DFT (r2SCAN) predicts that CaIn5O8 [#216] (at p = 5 GPa) has a volume of 13.9 Å³/atom.

r²SCAN0 gives LiAg2TaSe4 [I-4] a volume of 26.0 Å³/atom.

SevenNet-0 (machine-learned potential) predicts that SbSn3 [#122] has a volume of 29.0 Å³/atom.

DFT (r2SCAN) gives Al2IrMn2PtRh2 [#82] a volume of 13.8 Å³/atom.

DFT (r2SCAN) gives AlB4Ti [#191] ((11-20) in-plane biaxial strain of +1.5%) a volume of 8.7 Å³/atom.

DFT (PBEsol) gives CuPtRhTi [#47] (at p = 3 GPa) a volume of 13.4 Å³/atom.

DFT (r2SCAN) gives Co4Mo3Ni5 [#123] (-0.75% uniaxial deformation along [110]) a volume of 11.4 Å³/atom.

LAK gives KScSe2 [#127] a volume of 29.4 Å³/atom.

SevenNet-l3i5 (machine-learned potential) gives Al3Co4Ta [#139] a volume of 12.5 Å³/atom.

DFT (PBEsol) gives Pt2Ni3TiAl6 [Amm2] (+1.5% uniaxial strain along [100]) a volume of 13.4 Å³/atom.

hybrid DFT (HSE06) predicts that C2Cr2MoTa [#6] has a volume of 11.2 Å³/atom.

rSCAN predicts that BaO6SrZr2 [#44] (+2% uniaxial deformation along [100]) has a volume of 14.5 Å³/atom.

PET-MAD-S 1.6 (machine-learned potential) gives Ba2OPo [#129] a volume of 32.7 Å³/atom.

DFT (PBEsol) predicts that Co3Ni2 [#123] ((110) in-plane biaxial strain of +1.5%) has a volume of 10.5 Å³/atom.

GAM predicts that Sc5Pb4 [C2/m] has a volume of 25.3 Å³/atom.

MACE-MPA-0 (machine-learned potential) predicts that CoNi3Se4 [P-43m] (-0.5% biaxial strain in the (110) plane) has a volume of 18.7 Å³/atom.

hybrid DFT (HSE06) gives cubic Br6K2Te (-2% uniaxial deformation along [001]) a volume of 35.5 Å³/atom. As measured, unstrained Br6K2Te (Fm-3m) has a volume of 34.47 Å³/atom (diffraction).

PET-OMAD-S (machine-learned potential) gives CGaNb2 [#160] a volume of 14.2 Å³/atom.

DFT (r2SCAN) gives Ba2O9ScSrTi2 [#164] a volume of 13.1 Å³/atom.

SevenNet-l3i5 (machine-learned potential) predicts that hexagonal Al4C4Si (+1% uniaxial deformation along [0001]) has a volume of 11.5 Å³/atom. Experiment gives unstrained Al4C4Si (P63mc) a volume of 11.20 Å³/atom (298 K, diffraction).

r²SCAN+D3(BJ) gives C5H6N2O5 [#2] ((001) in-plane biaxial strain of -2.4%) a volume of 8.7 Å³/atom. Measurements on unstrained C5H6N2O5 (P-1) find a volume of 9.51 Å³/atom (298 K, diffraction).

DFT (PBEsol) gives GeO4W [#123] (at p = 12 GPa) a volume of 9.1 Å³/atom.

PET-OMAD-S+D3(BJ) (machine-learned potential) gives C4Te6 [#14] a volume of 23.3 Å³/atom.

HISS predicts that Be8Ta3Zr [#69] has a volume of 11.7 Å³/atom.

DFT (PBEsol) gives Si4Ta2Ti3 [#14] a volume of 14.7 Å³/atom.

PET-OMat-S (machine-learned potential) predicts that NiPd9Sb2 [#123] has a volume of 15.8 Å³/atom.

hybrid DFT (HSE06) predicts that Mo15Ta [#221] ((001) in-plane biaxial strain of +1%) has a volume of 15.7 Å³/atom.

DFT (PBEsol) gives AlGaSSeTe [#1] (ordering with P1 symmetry, 43% of pairs unlike) a volume of 26.0 Å³/atom.

DFT (r2SCAN) gives Al2C6HfTa6 [#71] a volume of 12.8 Å³/atom.

PET-OMat-S (machine-learned potential) gives Ge2La2N2PdPt [#115] (-1.6% uniaxial deformation along [110]) a volume of 17.7 Å³/atom.

PET-OMat-S (machine-learned potential) gives AgCsS3U [#63] a volume of 28.4 Å³/atom. In the lab, it shows a volume of 27.21 Å³/atom (153 K, diffraction).

HSE12s predicts that CrZn12 [#204] (remark: not the ground state; doubtful) has a volume of 16.2 Å³/atom.